beta-GaSe (P63/mmc), Sn substituting for Se, 1 in 16; HSE06+D3(BJ) (remark: doubtful); calculated widest gap near the Fermi level 0.700 eV [experimental value: undoped GaSe (P63/mmc): band gap 1.98 eV (295 K, optical absorption)]
trigonal In5AlAs4Sb2 (#156), neutral In antisite on the As site (site 2 of 4), 36 atoms/cell; r²SCAN (remark: doubtful: the moment doesn't fit the electron count, so bands are partly filled on this k-mesh); net spin moment of the cell 1.556 μB; largest spin moment on one atom 0.193 μB
orthorhombic vanadium germanide V5Ge(100) (#65), 10.3 Å slab; HSE (remark: doubtful: it includes the strain energy of another functional's geometry); surface energy 2.70 J/m²
rhombohedral Mg5Al9 intermetallic (#166), Zn substitutional on Al (site 1 of 3), 1 of 36 replaced; DFT-LDA; density of states within about 0.4 eV of the Fermi level 0.403 states/eV per atom
Ti2Sn (I4/mmm), (001) surface, 4.5 Å film; r2SCAN+SOC; work function 3.36 eV
orthorhombic calcium silver carbide Ca2AgC (#63); PET-MAD-S 1.6 (machine-learned potential); shear modulus (Hill average) 17.85 GPa; Young's modulus (Hill average) 47.35 GPa; highest zone-centre vibration of the computed cell 444.4 cm⁻¹; Poisson's ratio (Hill average) 0.326; longitudinal speed of sound in a polycrystal 4.254 km/s; transverse speed of sound in a polycrystal 2.161 km/s
rhombohedral tungsten carbide W4C3(11-20) (#166), 6.0 Å slab; PET-OMat-S (machine-learned potential); surface energy 2.26 J/m²
cubic HoNi4Au intermetallic (#216); HSE (remark: doubtful: the cells may be in different spin or electronic states, so their differences needn't come from the stated change); density of states within about 0.4 eV of the Fermi level 0.832 states/eV per atom; spin polarisation near the Fermi level -80.79 %; largest spin moment on one atom 3.453 μB